First-principles data

[DFT-HSE06] Ba3 Hf2 S7 (No. 65): theoretical smallest valence-to-conduction band separation at the same k-point = 1.51 eV, theoretical SOC-corrected band gap = 1.41 eV, theoretical min. direct gap (incl. SOC) = 1.45 eV
[DFT-HSE06] CuMg4Al9Si9O36 (P2): theoretical smallest valence-to-conduction band separation at the same k-point = 4.35 eV, theoretical SOC-corrected band gap = 4.32 eV
[DFT-HSE06] S1 Se1 Zn2 (No. 160): theoretical smallest valence-to-conduction band separation at the same k-point = 2.62 eV, theoretical SOC-corrected band gap = 2.49 eV, theoretical min. direct gap (incl. SOC) = 2.49 eV
[DFT-HSE06] C14H18BrF2NO3 (No. 4): theoretical smallest valence-to-conduction band separation at the same k-point = 5.39 eV, theoretical SOC-corrected band gap = 5.30 eV
[DFT-HSE06] Cl9 Rb3 Ru2 (No. 194): theoretical smallest valence-to-conduction band separation at the same k-point = 1.84 eV, theoretical SOC-corrected band gap = 1.70 eV
[DFT-HSE06] Gd1 O8 P2 V1 (No. 5): theoretical smallest valence-to-conduction band separation at the same k-point = 3.50 eV
[DFT-HSE06] K1 Pr1 Te4 (No. 125) (remark: 4f levels left out): theoretical smallest valence-to-conduction band separation at the same k-point = 1.57 eV, theoretical SOC-corrected band gap = 0.74 eV, theoretical min. direct gap (incl. SOC) = 1.50 eV
[DFT-HSE06] Cs2 F6 Nb1 (No. 12): theoretical smallest valence-to-conduction band separation at the same k-point = 2.33 eV
[DFT-HSE06] Br2 Cl2 W1 (No. 12): theoretical smallest valence-to-conduction band separation at the same k-point = 1.15 eV
[GW (G₀W₀@r²SCAN)] InVO2(SeO3)2 (Pm): theoretical smallest valence-to-conduction band separation at the same k-point = 3.75 eV, QP weight at the VBM = 0.71, quasiparticle residue at the bottom of the conduction band = 0.71, theoretical SOC-corrected band gap = 3.75 eV, theoretical min. direct gap (incl. SOC) = 3.75 eV
[DFT-HSE06] vanadium antimonate (VSbO4) (No. 52): theoretical smallest valence-to-conduction band separation at the same k-point = 2.51 eV, theoretical SOC-corrected band gap = 2.38 eV, theoretical min. direct gap (incl. SOC) = 2.51 eV
[DFT-HSE06] lithium hexatitanate (Li2Ti6O13) (No. 12): theoretical smallest valence-to-conduction band separation at the same k-point = 4.63 eV, theoretical SOC-corrected band gap = 4.63 eV [lab value: band gap 3.52 eV (powder)]
[DFT-HSE06] Cu1 F1 Se1 (No. 12): theoretical smallest valence-to-conduction band separation at the same k-point = 1.37 eV
[DFT-HSE06] RbAuBr2Cl (I4/mmm): theoretical smallest valence-to-conduction band separation at the same k-point = 0.65 eV, theoretical SOC-corrected band gap = 0.57 eV, theoretical min. direct gap (incl. SOC) = 0.62 eV
[DFT-HSE06] RbBrCl (I4/mmm): theoretical smallest valence-to-conduction band separation at the same k-point = 3.32 eV, theoretical SOC-corrected band gap = 3.31 eV, theoretical min. direct gap (incl. SOC) = 3.31 eV
[r²SCAN+rVV10] CsBiSe2 (R3m): theoretical smallest valence-to-conduction band separation at the same k-point = 1.67 eV, theoretical SOC-corrected band gap = 0.88 eV
[DFT-HSE06] Br1 F2 Na1 Sn1 (No. 11): theoretical smallest valence-to-conduction band separation at the same k-point = 4.21 eV, theoretical SOC-corrected band gap = 4.09 eV, theoretical min. direct gap (incl. SOC) = 4.16 eV
[DFT-HSE06] B1 Bi3 O9 Te1 (No. 173): theoretical smallest valence-to-conduction band separation at the same k-point = 4.14 eV, theoretical SOC-corrected band gap = 3.58 eV, theoretical min. direct gap (incl. SOC) = 3.65 eV
[DFT-HSE06] hilgardite-3A (Ca2B5O9Cl·H2O) (P1): theoretical smallest valence-to-conduction band separation at the same k-point = 7.15 eV, theoretical SOC-corrected band gap = 7.06 eV
[DFT-HSE06] Bi6 O8 S1 (No. 148): theoretical smallest valence-to-conduction band separation at the same k-point = 3.18 eV, theoretical SOC-corrected band gap = 2.64 eV, theoretical min. direct gap (incl. SOC) = 2.95 eV
[GW (G₀W₀@r²SCAN)] rutile manganese difluoride: theoretical smallest valence-to-conduction band separation at the same k-point = 6.10 eV, theoretical SOC-corrected band gap = 6.07 eV, QP weight at the VBM = 0.77, quasiparticle residue at the bottom of the conduction band = 0.86 [lab value: band gap 9.0 eV (rutile)]
[DFT-r2SCAN] Ag1 B1 Se2 (No. 33): theoretical smallest valence-to-conduction band separation at the same k-point = 2.14 eV
[DFT-HSE06] C4H8ClN5 (No. 2): theoretical smallest valence-to-conduction band separation at the same k-point = 4.84 eV, theoretical SOC-corrected band gap = 4.81 eV
[r²SCAN+rVV10] C8H7N3O4 (No. 2): theoretical smallest valence-to-conduction band separation at the same k-point = 2.25 eV